{"formula": "Ba2BiTaO6", "sg": "R-3", "case": "Mo substituting for Bi, 1 in 4", "xc": "HISS", "calculated widest band gap in the vicinity of the Fermi level [eV]": 3.712, "calculated occupied-unoccupied gap [eV]": 3.712, "net spin magnetic moment per cell [μ_B]": 3, "highest spin moment of any atom [μ_B]": 2.065, "measured": "Ba2BiTaO6 (R-3): band gap 3.2 eV (film, 40 nm, optical absorption)"}
{"formula": "Pb3Ga3Ge2SbO14", "sg": "P321", "case": "Cu substituting for Pb, 1 in 6", "xc": "HSE", "remark": "doubtful", "calculated widest band gap in the vicinity of the Fermi level [eV]": 2.807}
{"formula": "strontium dialuminate", "sg": "C2/c, monoclinic", "case": "selenium incorporated on the oxygen sublattice (site 4 of 4), 1 in 14", "xc": "HSE", "calculated widest band gap in the vicinity of the Fermi level [eV]": 4.626, "calculated occupied-unoccupied gap [eV]": 4.626, "measured": "SrAl4O7 (C2/c): optical gap 5.11 eV (powder, doped with 15% Dy3+, combustion synthesis, UV absorption)"}
{"formula": "Cd3S2Te6Zn5", "sg": "Cm, monoclinic", "case": "gold incorporated on the cadmium sublattice (next to 1 S and 3 Te), 1 in 6", "xc": "r²SCAN", "calculated widest band gap in the vicinity of the Fermi level [eV]": 0.512, "calculated occupied-unoccupied gap [eV]": 0.000}